Compound & Symmetry & System & observed & Method & Result \\
\hline
GaAl$_2$As$_3$ & I$\bar{4}$m2 & under uniaxial strain of +1% in the [001] direction & - & PBEsol & cell parameter a 4.003 Å; lattice constant c 17.18 Å; crystallographic density D$_x$ 4.205 g/cm^3; avg. NN distance r$_{NN}$ 2.460 Å; shortest Al nearest-neighbour distance 2.460 Å; longest center-to-vertex distance in the Al coordination polyhedron 2.462 Å \\
Ta$_3$Te$_4$ & C2/m & - & - & PBE & cell parameter a 15.14 Å; unit-cell edge length b 3.570 Å; lattice constant c 6.818 Å; crystallographic density D$_x$ 10.39 g/cm^3; avg. NN distance r$_{NN}$ 2.789 Å; cell angle beta (conventional cell) 114.0 degrees \\
PtPdSi$_2$ & Pmn2$_1$ & - & - & PBE & cell parameter a 3.560 Å; unit-cell edge length b 5.634 Å; lattice constant c 6.066 Å; crystallographic density D$_x$ 9.761 g/cm^3; avg. NN distance r$_{NN}$ 2.447 Å; shortest Si nearest-neighbour distance 2.437 Å \\
BaCuSnO$_4$ & I4mm & under 5 GPa & - & PBEsol & cell parameter a 3.783 Å; lattice constant c 12.80 Å; crystallographic density D$_x$ 6.954 g/cm^3; avg. NN distance r$_{NN}$ 2.086 Å; shortest O nearest-neighbour distance 1.892 Å; longest center-to-vertex distance in the O coordination polyhedron 2.120 Å \\
Ta2NbSi6 & C222 & - & - & PBE & cell parameter a 4.810 Å; unit-cell edge length b 8.336 Å; lattice constant c 6.607 Å; crystallographic density D$_x$ 7.813 g/cm^3; avg. NN distance r$_{NN}$ 2.586 Å \\
Nb2VN3 & C2/m & - & - & r2SCAN & cell parameter a 12.02 Å; unit-cell edge length b 2.918 Å; lattice constant c 7.400 Å; crystallographic density D$_x$ 7.722 g/cm^3; avg. NN distance r$_{NN}$ 2.123 Å; cell angle beta (conventional cell) 112.5 degrees \\
ordered W$_{0.5}$Mo$_{0.5}$Se$_2$ & - & 2D form & - & r2SCAN & cell parameter a 3.319 Å; unit-cell edge length b 5.749 Å; avg. NN distance r$_{NN}$ 2.532 Å; vertical distance between the top and bottom atoms 3.320 Å; shortest Mo nearest-neighbour distance 2.533 Å; longest center-to-vertex distance in the Mo coordination polyhedron 2.539 Å \\
Cs2Ni3ZrF12 & R-3m & - & - & PBE+U & cell parameter a 7.447 Å; lattice constant c 19.19 Å \\
ordered In$_{0.5}$Al$_{0.5}$N & Pmn2$_1$ & - & - & PBE & cell parameter a 3.323 Å; unit-cell edge length b 5.899 Å; lattice constant c 5.337 Å; crystallographic density D$_x$ 5.391 g/cm^3; avg. NN distance r$_{NN}$ 1.962 Å; shortest In nearest-neighbour distance 2.139 Å \\
La$_2$Ni$_3$Si$_2$ & P2$_1$/c & - & a = 6.879, b = 6.217, c = 12.214 Å (own structure type, monoclinic, single crystal, 300 K, P21/c setting, single-crystal XRD, on the paper's own axes) & PBE & cell parameter a 6.840 Å; unit-cell edge length b 6.261 Å; lattice constant c 12.17 Å; cell angle beta (conventional cell) 91.40 degrees \\
BaTaO3 & Pm-3m & - & - & r2SCAN & cell parameter a 4.096 Å; crystallographic density D$_x$ 8.853 g/cm^3; avg. NN distance r$_{NN}$ 2.217 Å; shortest Ta nearest-neighbour distance 2.048 Å; longest center-to-vertex distance in the Ta coordination polyhedron 2.048 Å \\
Mo3W5N8 & C2/m & - & - & PBE & cell parameter a 9.893 Å; unit-cell edge length b 5.710 Å; lattice constant c 5.767 Å; crystallographic density D$_x$ 13.45 g/cm^3; avg. NN distance r$_{NN}$ 2.183 Å; cell angle beta (conventional cell) 90.02 degrees \\
iridium triantimonide (IrSb$_3$) & Im$\bar{3}$ & under uniaxial strain of -2.4% in the [111] direction & unstrained IrSb3 (Im-3): density = 9.32 g/cm³ (300 K); unstrained IrSb3 (skutterudite, Im-3): a = 9.253 Å (298 K) & r2SCAN & cell parameter a 9.295 Å; crystallographic density D$_x$ 9.229 g/cm^3; avg. NN distance r$_{NN}$ 2.620 Å; shortest Ir nearest-neighbour distance 2.614 Å; longest center-to-vertex distance in the Ir coordination polyhedron 2.636 Å; ⟨ε$_⊥$⟩ 0.665 % \\
SnBi$_4$Te$_7$ & P$\bar{3}$m1 & biaxial ε$_∥$ = +1.2%, (0001) plane & unstrained SnBi4Te7 (P-3m1): a = 4.4, c = 23.981 Å (powder, X-ray diffraction) & rev-vdW-DF2 & cell parameter a 4.492 Å; lattice constant c 23.81 Å; crystallographic density D$_x$ 7.376 g/cm^3; avg. NN distance r$_{NN}$ 3.137 Å; shortest Sn nearest-neighbour distance 3.184 Å; longest center-to-vertex distance in the Sn coordination polyhedron 3.184 Å \\
TaVMoO8 & Cm & - & - & r2SCAN & cell parameter a 19.92 Å; unit-cell edge length b 3.742 Å; lattice constant c 3.943 Å; crystallographic density D$_x$ 5.152 g/cm^3; avg. NN distance r$_{NN}$ 1.788 Å; cell angle beta (conventional cell) 90.36 degrees \\
SrAl$_2$HfO$_6$ & P4/mmm & - & - & PBE & cell parameter a 3.718 Å; lattice constant c 7.455 Å; crystallographic density D$_x$ 6.704 g/cm^3; avg. NN distance r$_{NN}$ 1.997 Å; shortest Hf nearest-neighbour distance 2.461 Å; longest center-to-vertex distance in the Hf coordination polyhedron 2.629 Å \\
SnGeO4 & P-421m & - & - & PBEsol & cell parameter a 4.599 Å; lattice constant c 6.117 Å; crystallographic density D$_x$ 6.556 g/cm^3; avg. NN distance r$_{NN}$ 1.927 Å; shortest Ge nearest-neighbour distance 1.903 Å; longest center-to-vertex distance in the Ge coordination polyhedron 1.949 Å \\
FeAlF$_5$ & Immm & under uniaxial strain of +2.25% in the [010] direction & FeAlF5 (Immm): a = 3.557, b = 6.203, c = 7.429 Å (diffraction, on the paper's own axes) & PBEsol & cell parameter a 3.570 Å; unit-cell edge length b 6.339 Å; lattice constant c 7.478 Å; crystallographic density D$_x$ 3.490 g/cm^3; avg. NN distance r$_{NN}$ 1.832 Å; shortest Fe nearest-neighbour distance 1.929 Å \\
GeSi$_2$ & I$\bar{4}$m2 & - & - & PBE & cell parameter a 3.932 Å; lattice constant c 16.63 Å; crystallographic density D$_x$ 3.328 g/cm^3; avg. NN distance r$_{NN}$ 2.398 Å \\
K$_2$Cr$_2$Ga$_2$O$_7$ & P$\bar{3}$m1 & - & - & PBE+U & cell parameter a 5.958 Å; lattice constant c 9.000 Å \\
Pb2FeNbO6 & P4/mmm & - & PbNb0.5Fe0.5O3 (alloy, rhombohedral perovskite, R3m): density = 8.47 g/cm³ (ceramic, 298 K, X-ray density, X-ray diffraction) & PBEsol & cell parameter a 3.954 Å; lattice constant c 7.909 Å; crystallographic density D$_x$ 8.853 g/cm^3; avg. NN distance r$_{NN}$ 2.105 Å; shortest Fe nearest-neighbour distance 1.977 Å; longest center-to-vertex distance in the Fe coordination polyhedron 1.981 Å \\
smithsonite (ZnCO3) & R-3c & +1% biaxial strain in the (0001) plane & unstrained ZnCO3 (calcite type, R-3c): a = 4.652, c = 15.025 Å; unstrained ZnCO3 (rhombohedral, R-3c): density = 4.398 g/cm³ & PBEsol & cell parameter a 4.712 Å; lattice constant c 14.73 Å; crystallographic density D$_x$ 4.412 g/cm^3; avg. NN distance r$_{NN}$ 1.460 Å; shortest Zn nearest-neighbour distance 2.117 Å; longest center-to-vertex distance in the Zn coordination polyhedron 2.117 Å \\
TaVSe$_5$ & I4mm & under 1.5 GPa & - & PBE & cell parameter a 6.645 Å; lattice constant c 11.48 Å; crystallographic density D$_x$ 4.106 g/cm^3; avg. NN distance r$_{NN}$ 2.339 Å; shortest V nearest-neighbour distance 2.284 Å; longest center-to-vertex distance in the V coordination polyhedron 2.362 Å \\
MnP-type nickel monosilicide & Pnma & biaxial ε$_∥$ = -1.5%, (100) plane & NiSi (Pnma): a = 5.175, b = 3.332, c = 5.609 Å (diffraction, on the paper's own axes); unstrained NiSi (orthorhombic, Pnma): density = 5.97 g/cm³ (calculated from X-ray lattice constants) & PBE & cell parameter a 5.256 Å; unit-cell edge length b 3.300 Å; lattice constant c 5.538 Å; crystallographic density D$_x$ 6.000 g/cm^3; avg. NN distance r$_{NN}$ 2.284 Å; shortest Ni nearest-neighbour distance 2.284 Å \\
ordered Sc$_{0.5}$Al$_{0.5}$N & C2/m & biaxial ε$_∥$ = -1.6%, (010) plane & - & PBE & cell parameter a 15.60 Å; unit-cell edge length b 3.072 Å; lattice constant c 5.234 Å; crystallographic density D$_x$ 4.200 g/cm^3; avg. NN distance r$_{NN}$ 2.106 Å; shortest N nearest-neighbour distance 2.058 Å \\
MgCd2S3 & Pmn21 & - & - & PBEsol & cell parameter a 4.086 Å; unit-cell edge length b 12.23 Å; lattice constant c 5.765 Å; crystallographic density D$_x$ 3.981 g/cm^3; avg. NN distance r$_{NN}$ 2.483 Å \\
Zr4SSe6Te & P3m1 & +1% biaxial strain in the (0001) plane & - & PBE+D3(BJ) & cell parameter a 3.769 Å; lattice constant c 24.25 Å; crystallographic density D$_x$ 5.556 g/cm^3; avg. NN distance r$_{NN}$ 2.686 Å; shortest S nearest-neighbour distance 2.567 Å; longest center-to-vertex distance in the S coordination polyhedron 2.567 Å \\
gallium vanadate (GaVO$_4$) & Cmmm & - & - & PBEsol & cell parameter a 6.287 Å; unit-cell edge length b 6.583 Å; lattice constant c 2.852 Å; crystallographic density D$_x$ 5.196 g/cm^3; avg. NN distance r$_{NN}$ 1.874 Å; shortest O nearest-neighbour distance 1.854 Å \\
TaWTi6C8 & P2/m & -2.25% uniaxial strain along [010] & - & PBEsol & cell parameter a 5.315 Å; unit-cell edge length b 2.985 Å; lattice constant c 10.20 Å; crystallographic density D$_x$ 7.801 g/cm^3; avg. NN distance r$_{NN}$ 2.138 Å; shortest C nearest-neighbour distance 2.125 Å \\
Bi2FeAlO6 & P4/mmm & at 6 GPa & - & PBEsol & cell parameter a 3.725 Å; lattice constant c 7.510 Å; crystallographic density D$_x$ 9.510 g/cm^3; avg. NN distance r$_{NN}$ 2.018 Å; shortest O nearest-neighbour distance 1.862 Å; longest center-to-vertex distance in the O coordination polyhedron 1.889 Å \\
In$_2$GaPSb$_2$ & I$\bar{4}$m2 & under uniaxial strain of -1% in the [001] direction & - & r2SCAN & cell parameter a 4.395 Å; lattice constant c 18.43 Å; crystallographic density D$_x$ 5.352 g/cm^3; avg. NN distance r$_{NN}$ 2.630 Å; shortest Sb nearest-neighbour distance 2.656 Å; longest center-to-vertex distance in the Sb coordination polyhedron 2.791 Å \\
FePtPd$_2$ & Fm$\bar{3}$m & under 4 GPa & - & PBEsol & cell parameter a 6.083 Å; crystallographic density D$_x$ 13.69 g/cm^3; avg. NN distance r$_{NN}$ 2.634 Å; shortest Fe nearest-neighbour distance 2.634 Å; longest center-to-vertex distance in the Fe coordination polyhedron 2.634 Å; volumetric change -1.835 % \\